DFT results

Calculations on orthorhombic ZnCl<sub>2</sub> (uniaxial strain ε = -2.4% along [010]) with PBEsol yield a computed min. direct gap of 3.999 eV.
With HSE06, we obtain for the tin cadmium sulfide SnCdS<sub>2</sub> [P-6m2, no. 187] (keeping the SnHgS<sub>2</sub> lattice) a computed min. direct gap of 1.155 eV.
Calculations on W<sub>4</sub>S<sub>5</sub>Te<sub>3</sub> [Pm, no. 6] with HSE06@PBE yield a computed min. direct gap of 0.986 eV.
Calculations on SiO<sub>2</sub> [P6<sub>2</sub>22, no. 180] (uniaxial strain ε = -2.25% along [0001]) with PBE yield a computed min. direct gap of 5.831 eV. Experiment gives unstrained SiO2 (P42/mnm) an optical gap of 8.75 eV (single crystal, 290 K, optical absorption threshold).
With HSE06@PBE, we obtain for the lithium carbide LiC [Immm, no. 71] (under biaxial strain of +2% in the (010) plane) a computed min. direct gap of 4.660 eV.
With PBEsol, we obtain for In2AlAs3 [I-4m2] a computed min. direct gap of 0.266 eV.
With HSE06@PBE, we obtain for SnGe<sub>4</sub>SeTe<sub>4</sub> [Cm, no. 8] (under biaxial strain of -2% in the (010) plane) a computed min. direct gap of 0.586 eV.
With HSE03, we obtain for a sheet of SnZnPCl a computed min. direct gap of 0.859 eV.
With PBE, we obtain for chalcopyrite BeSiN<sub>2</sub> (+1.6% strain along the [001] axis, no transverse cell relaxation) a computed min. direct gap of 3.644 eV.
Calculations on Al8AsP3Sb4 [R3m] (+3% uniaxial strain along [11-20]) with GLLB-SC yield a computed min. direct gap of 0.913 eV.
Calculations on a nanosheet of tungsten sulfide WS<sub>2</sub> (biaxial in-plane strain ε = +0.8%) with HSE06@PBE yield a computed min. direct gap of 2.197 eV.
With PBE0, we obtain for zinc-blende CuBr (initialized as B3 (zinc blende)) a computed min. direct gap of 2.370 eV. Measurements on it find a band gap of 3.05 eV (zinc blende, 298 K).
Calculations on Ca3MgO4 [P4/mmm] with PBE yield a computed min. direct gap of 3.889 eV.
With LDA, we obtain for K<sub>2</sub>AgSbBr<sub>6</sub> [Fm-3m, no. 225] (under an applied pressure of 2 GPa) a computed min. direct gap of 1.823 eV.
With PBEsol, we obtain for LiGaO2 [Pna21] (-1% uniaxial strain along [010]) a computed min. direct gap of 3.273 eV. Measurements on unstrained LiGaO2 (Pna21) find a band gap of 5.2 eV.
Calculations on defect chalcopyrite HgAl<sub>2</sub>S<sub>4</sub> (under an applied pressure of 2 GPa) with PBE+D3 yield a computed min. direct gap of 2.311 eV.